Simulation summary

According to MACE-MPA-0 (machine-learned potential), V3Mn3Sn2 (Pm) (+1% uniaxial strain parallel to [010]) has an average volume per atom of 15.0 A^3/atom.

At the MACE-MPA-0 (machine-learned potential) level, InGa2AlO6 (Cm) shows an average volume per atom of 11.6 A^3/atom.

According to revPBE+D3(BJ), Bi2TeSe (P3m1) (+0.75% biaxial strain in the (0001) plane) has an average volume per atom of 30.7 A^3/atom.

When FeNi3 (Pm-3m) is measured, the volume is 11.14 Å³/atom (diffraction). According to EAM (force field), FeNi3 (Cmmm) has an average volume per atom of 11.1 A^3/atom.

In experiments on unstrained C (Fd-3m), the volume is 5.67 Å³/atom (293 K, diffraction). At the PET-MAD-S 1.6 (machine-learned potential) level, C (Fd-3m) (+1.5% uniaxial strain along [001]) shows an average volume per atom of 5.7 A^3/atom.

According to rev-vdW-DF2, GeSb2S2Te2 (R3m) has an average volume per atom of 26.3 A^3/atom.

According to RPBE, full-Heusler Co2MnGa has an average volume per atom of 12.1 A^3/atom.

In the lab, unstrained TiO2 (P42/mnm) shows a volume of 10.41 Å³/atom (diffraction). According to SevenNet-l3i5 (machine-learned potential), rutile TiO2 (P4_2/mnm) ((001)-plane biaxial strain: +1.5%) has an average volume per atom of 10.9 A^3/atom.

At the PBEsol+D3(BJ) level, GaBNAs (P-6m2) (at 2 GPa) (remark: doubtful: it relaxed to a cell whose proportions differ from the given one's by over 8%) shows an average volume per atom of 15.0 A^3/atom.

At the SevenNet-0 (machine-learned potential) level, Mn3ZnF8 (P-42m) (+1.2% uniaxial strain parallel to [001]) shows an average volume per atom of 12.2 A^3/atom.

At the PBE+U level, Fe2Te3O9 (P6_3/m) shows an average volume per atom of 16.3 A^3/atom.

Measurements on unstrained CsPbI3 (Pnma) find a volume of 44.39 Å³/atom (293 K, diffraction). According to PET-MAD-S 1.6 (machine-learned potential), CsPbI3 (P4/mbm) (-4.5% biaxial strain in the (001) plane) has an average volume per atom of 45.8 A^3/atom.

At the PBE+U level, CaNi3Ti4O12 (Im-3) shows an average volume per atom of 10.5 A^3/atom.

At the rev-vdW-DF2 level, PbSb2S2Te2 (R3m) shows an average volume per atom of 28.1 A^3/atom.

At the PBE+D3(BJ) level, SnGeSe4 (P-3m1) shows an average volume per atom of 23.5 A^3/atom.

In experiments on AuZn (Pm-3m) at ambient pressure, the volume is 16.23 Å³/atom (diffraction). At the DFT (PBEsol) level, B2 AuZn (Pm-3m) (at a pressure of 15 GPa) shows an average volume per atom of 14.0 A^3/atom.

At the DFT (PBEsol) level, SrCaTe2 (P4/mmm) shows an average volume per atom of 33.7 A^3/atom.

When MnPt (P4/mmm) is measured, the volume is 14.66 Å³/atom (diffraction). At the LAK level, MnPt (P4/mmm) (remark: doubtful: it relaxed to a cell whose proportions differ from the given one's by over 8%) shows an average volume per atom of 15.5 A^3/atom.

At the DFT (PBEsol) level, CoCu2Ga (P4mm) shows an average volume per atom of 11.6 A^3/atom.

Experimentally, TaSiAs (P4/nmm) has a volume of 16.03 Å³/atom (diffraction). According to DFT (r2SCAN), TaSiAs (P4/nmm) has an average volume per atom of 16.1 A^3/atom.

At the PET-OMat-S (machine-learned potential) level, Ge6SSe3Te2 (C2/m) (at a pressure of 1.5 GPa) shows an average volume per atom of 23.2 A^3/atom.

Experiment gives Ti (Im-3m) a volume of 17.68 Å³/atom (298 K, diffraction). At the DFT-LDA level, Ti (Im-3m) shows an average volume per atom of 16.0 A^3/atom.

At the MACE-MPA-0 (machine-learned potential) level, Ta2S5 (Pmmn) (remark: doubtful: it relaxed to a cell whose proportions differ from the given one's by over 8%) shows an average volume per atom of 30.4 A^3/atom.

At the PET-OMAD-S (machine-learned potential) level, H4AsF (P63mc) shows an average volume per atom of 25.5 A^3/atom.

At the rVV10 level, GeIn2Sb2Te7 (P3m1) shows an average volume per atom of 32.3 A^3/atom.

According to CHGNet 0.3.0 (machine-learned potential), HfMoZrTiO8 (P2) has an average volume per atom of 13.6 A^3/atom.

According to DFT (PBEsol), Pb4TeSe3 (Pm-3m) (-2.4% uniaxial strain parallel to [111]) has an average volume per atom of 29.4 A^3/atom.

When Na3SbS4 (P-421c) is measured, the volume is 23.39 Å³/atom (diffraction). At the PBE+D3(BJ) level, c-Na3SbS4 shows an average volume per atom of 22.2 A^3/atom.

Experiment gives unstrained AuTe2Cl (Cmcm) a volume of 26.16 Å³/atom (diffraction). At the PET-OMat-S (machine-learned potential) level, AuTe2Cl (Cmcm) (-0.5% uniaxial strain parallel to [100]) shows an average volume per atom of 28.3 A^3/atom.

According to DFT-LDA, Al4As3Sb (Pmm2) ((100)-plane biaxial strain: -2.4%) has an average volume per atom of 23.0 A^3/atom.

According to MACE-MPA-0 (machine-learned potential), CaBrCl (P2/m) has an average volume per atom of 31.7 A^3/atom.

As measured, unstrained CaCd2P2 (P-3m1) has a volume of 22.28 Å³/atom (diffraction). According to MACE-MPA-0 (machine-learned potential), CaCd2P2 (P-3m1) (-0.8% uniaxial strain parallel to [11-20]) has an average volume per atom of 22.9 A^3/atom.